First-principles data

orthorhombic intermetallic Ca₂CoPdZn (space group #44) by PBEsol -> density 5.329 g cm⁻³, mean distance to the closest neighbouring atom 2.647 angstrom, unit-cell edge length a 4.136 angstrom, length of lattice vector b 8.648 angstrom, c-axis lattice parameter 5.417 angstrom, ⟨d⟩ from the Co site to its 10 NNs 2.818 angstrom
MnGe2 (space group I4/mmm) by r2SCAN (remark: doubtful) -> G_VRH 40.60 GPa, Young's modulus (Voigt–Reuss–Hill average) 93.83 GPa, elastic stiffness constant C11 71.20 GPa, elastic stiffness constant C12 21.64 GPa, elastic stiffness constant C13 27.59 GPa, elastic stiffness constant C33 130.0 GPa
orthorhombic intermetallic Pt₁₀CdIn (space group #65), +1.6% biaxial strain in the (001) plane by PET-MAD-S 1.6 (machine-learned potential) -> mean atomic volume 16.1 Å³ per atom
orthorhombic YSi₂ (yttrium silicide) (space group #63) by BEEF-vdW -> N(E) within ~0.2 eV of E_F 0.464 states/eV per atom
tetragonal intermetallic Nb₄Mn (space group #87) by PBEsol -> lowest Γ-point phonon frequency excluding acoustic modes (imaginary reported as negative) 156.2 1/cm
tetragonal intermetallic Ca₂AgPd₃Al₄ (space group #115) by PET-OMAD-S (machine-learned potential) -> compression modulus 86 GPa
orthorhombic Cu₃PSe₄ (space group #31) by r2SCAN -> Debye temperature Θ_D from the average sound velocity 292.0 K
rhombohedral CsRbSn₂O₃ (cesium rubidium tin oxide) (space group #166), +2.4% shear strain between [1-100] and [0001] by HSE06 -> CBM effective mass 0.34 m0
orthorhombic intermetallic Be₈HfTa₃ (space group #69) by PBEsol+SOC -> N(E) within ~0.4 eV of E_F 0.375 states/eV per atom
cubic In₂Ge₂Te₇ (space group #227) by SevenNet-0 (machine-learned potential) -> lowest Γ-point phonon frequency excluding acoustic modes (imaginary reported as negative) -60.73 1/cm
SrNiPdSi (space group P-3m1) by r2SCAN -> N(E) within ~0.2 eV of E_F 0.524 states/eV per atom, total energy with respect to the R3m structure -0.66 meV/atom
rhombohedral LaNiO₃ (lanthanum nickel oxide) (space group #167), +3% biaxial strain in the (0001) plane by PBEsol -> mean atomic volume 11.3 Å³ per atom; vs measured: unstrained LaNiO3 (R-3c): volume = 11.30 Å³/atom (diffraction)
MgHg2ZnTe4 (space group R3m) by HSE06 -> calculated E_gap 0.98 eV
monoclinic intermetallic Ti₅Co₂ (space group #15) by r²SCAN+rVV10 -> formation enthalpy -0.14 eV per atom
monoclinic AsSe (space group #14), +2% uniaxial strain along [010] by r²SCAN+D3(BJ) -> mean atomic volume 27.1 Å³ per atom; vs measured: unstrained AsSe (P21/c): volume = 26.63 Å³/atom (diffraction)
Na3AlF6 (space group I4/mmm), at 15 GPa by PBEsol (remark: doubtful) -> directionally averaged hole effective mass (harmonic mean) 4.744 m0
monoclinic V₃SnO₈ (vanadium tin oxide) (space group #3) by r2SCAN -> formation enthalpy -2.44 eV per atom
rhombohedral Pd₆Se (palladium selenide) (space group #166), +2% uniaxial strain along [1-100] by MVS (remark: doubtful: the average over energy may be far from the value at the Fermi level itself, and can even change the other way) -> N(E) within ~0.2 eV of E_F 0.850 states/eV per atom
Zr6FeGa5 (space group Immm) by PBEsol+DMFT -> maximum PM-phase persistent d-shell moment 1.479 Bohr magnetons, max. d-shell μ_inst 2.148 Bohr magnetons, quasi-particle mass in units of the bare band mass 1.931
tetragonal HfVO₄ (hafnium vanadium oxide) (space group #109), +1% uniaxial strain along [100] by r2SCAN -> N(E) within ~0.4 eV of E_F 0.248 states/eV per atom, spin polarisation in the vicinity of the Fermi level 99.95 %, highest spin magnetic moment among all atomic sites 1.045 Bohr magnetons, total energy per atom referenced to zero strain 1.313 meV/atom, uniaxial stress (tension positive) 4.124 GPa
Nb4ZnC2As (space group P-6m2), -0.75% biaxial strain in the (0001) plane by r2SCAN -> mean atomic volume 14.3 Å³ per atom
Hf3SSe2Te3 (space group P3m1), -0.8% biaxial strain in the (0001) plane by r²SCAN+rVV10 -> mean atomic volume 27.1 Å³ per atom
parkerite-type Pd₃Bi₂Se₂, +1.5% uniaxial strain along [001] by r2SCAN -> distance from bismuth to the furthest atom in its first coordination sphere 3.068 angstrom, strain averaged over the two transverse directions -0.540 %
monoclinic RuO₄ (ruthenium oxide) (space group #15), +1% biaxial strain in the (001) plane by GW (G0W0@r²SCAN) -> calculated E_gap 4.90 eV